First-principles data

In experiments on undoped ZrO2 (tetragonal, P42/nmc), the band gap is 5.8 eV. At the HSE06 level, an Ag substitutional on Zr in t-zirconium oxide (25% Ag) shows a calculated largest spacing between adjacent energy levels near the Fermi level of 2.631 eV and a calculated highest occupied to lowest unoccupied eigenvalue gap of 0.000 eV.

According to LC-ωPBE, Cd substituting for Hg (site 3 of 4) in Hg6SeTe5 in P2 (1 in 12) has a calculated largest spacing between adjacent energy levels near the Fermi level of 5.661 eV and a calculated highest occupied to lowest unoccupied eigenvalue gap of 5.661 eV.

In the lab, undoped Zn2PN3 (Cmc21) shows a band gap of 4.2 eV (powder, N K-edge X-ray emission and absorption spectroscopy). At the HSE06 level, a Hg substitutional on Zn in Zn2PN3 in Cmc21 (6.25% Hg) shows a calculated largest spacing between adjacent energy levels near the Fermi level of 3.688 eV and a calculated highest occupied to lowest unoccupied eigenvalue gap of 3.688 eV.

According to HSE06, Te substituting for Se (4-fold site) in NaSe2 in I-42d (1 in 32) has a calculated largest spacing between adjacent energy levels near the Fermi level of 2.051 eV and a calculated highest occupied to lowest unoccupied eigenvalue gap of 2.051 eV.

According to PBEsol, a neutral Cd vacancy (next to 1 Se and 3 Te) in Cd4Zn3Se2Te5 in R3m (42-atom cell) (remark: doubtful) has a calculated largest spacing between adjacent energy levels near the Fermi level of 0.343 eV.

According to HSE06, a Bi substitutional on Te (site 5 of 6) in Cd3Zn5Te8 in Pmm2 (1 in 16) (remark: doubtful) has a calculated largest spacing between adjacent energy levels near the Fermi level of 1.019 eV.

According to PBEsol, a neutral vacancy on the Ga sublattice (next to 1 N) in Ga6NP5 in C222 (24-atom cell) has a calculated largest spacing between adjacent energy levels near the Fermi level of 0.421 eV and a calculated highest occupied to lowest unoccupied eigenvalue gap of 0.000 eV.

According to HSE06, Ge substituting for Mn in Ac2MnNiO6 in C2/m (1 in 4) has a calculated largest spacing between adjacent energy levels near the Fermi level of 2.704 eV, a calculated highest occupied to lowest unoccupied eigenvalue gap of 2.704 eV, a net magnetic moment of the simulation cell (spin only) of 17 μ_B and a largest on-site spin moment of 2.840 μ_B.

According to LDA, ScIn2N3 in Cc has a calculated largest spacing between adjacent energy levels near the Fermi level of 1.309 eV and a calculated highest occupied to lowest unoccupied eigenvalue gap of 1.309 eV.

According to r2SCAN0, a neutral Se-on-S antisite in Pb7S6Se in R-3 (28-atom cell) has a calculated largest spacing between adjacent energy levels near the Fermi level of 1.905 eV and a calculated highest occupied to lowest unoccupied eigenvalue gap of 1.905 eV.

According to DD-r2SCANH, YScInN3 in C2 has a calculated largest spacing between adjacent energy levels near the Fermi level of 2.740 eV and a calculated highest occupied to lowest unoccupied eigenvalue gap of 2.740 eV.

At the HSE06+D3(BJ) level, a Se substitutional on S (site 2 of 3) in Ga8Te5S3 in P3m1 (1 in 9) shows a calculated largest spacing between adjacent energy levels near the Fermi level of 0.799 eV and a calculated highest occupied to lowest unoccupied eigenvalue gap of 0.799 eV.

According to PBEsol, a neutral native Ti interstitial in TiSi7C8 in Cm (64-atom cell) (remark: doubtful: the cell isn't fully relaxed) has a calculated largest spacing between adjacent energy levels near the Fermi level of 1.314 eV and a calculated highest occupied to lowest unoccupied eigenvalue gap of 0.063 eV.

According to r2SCAN0, Cs substituting for K (site 2 of 2) in K2NaSbCl6 in R3 (1 in 8) has a calculated largest spacing between adjacent energy levels near the Fermi level of 5.034 eV and a calculated highest occupied to lowest unoccupied eigenvalue gap of 5.034 eV.

At the GW (G₀W₀@r2SCAN) level, P substituting for In in delafossite CuInO2 in R-3m (1 in 7) shows a calculated largest spacing between adjacent energy levels near the Fermi level of 1.902 eV and a calculated highest occupied to lowest unoccupied eigenvalue gap of 1.902 eV.

According to DSH, a S substitutional on O (3-fold site) in benitoite-type BaSi4O9 (1 in 18) has a calculated largest spacing between adjacent energy levels near the Fermi level of 6.977 eV and a calculated highest occupied to lowest unoccupied eigenvalue gap of 6.977 eV.